DFT results

Calculations on the (100) surface plane of CrCo3 (I4/mmm, tetragonal) (5.2 Å thick film) with r2SCAN yield a magnetic moment per atom of 2.27 μB per atom.
Calculations on rutile VO2 with PET-OMat-S (machine-learned potential) yield an average volume per atom of 10.3 A^3/atom. As measured, VO2 (P42/mnm) has a volume of 9.77 Å³/atom (diffraction).
Calculations on the (110) surface of TaVW4 (P4/mmm) (6.7 Å film) with r2SCAN yield a vacuum work function of 4.87 eV.
With r2SCAN+SOC, we obtain for the Na_Mo defect (site 1 of 2) in MoN (P63/mmc, hexagonal) (2.78% Na substitution) an electronic DOS in a window of about ±0.4 eV centered on the Fermi energy of 0.379 states/eV per atom.
Calculations on BaSrCu2O8 (P1, triclinic) with SevenNet-0 (machine-learned potential) (remark: doubtful: it relaxed to a cell whose proportions differ from the given one's by over 8%) yield a Debye temperature (elastic) of 252.8 K.
With PBEsol, we obtain for the (110) surface plane of Hf4NiGe4 (C2/m, monoclinic) (13.8 Å thick film) an electronic DOS in a window of about ±0.2 eV centered on the Fermi energy of 0.612 states/eV per atom.
Calculations on the (101) surface plane of Y5NiAu4 (P4/mmm, tetragonal) (10.3 Å thick film) with r2SCAN yield an electronic DOS in a window of about ±0.2 eV centered on the Fermi energy of 0.628 states/eV per atom.
With HSE06, we obtain for MgLaGa2Al (I-4m2, tetragonal) an electronic DOS in a window of about ±0.4 eV centered on the Fermi energy of 0.362 states/eV per atom.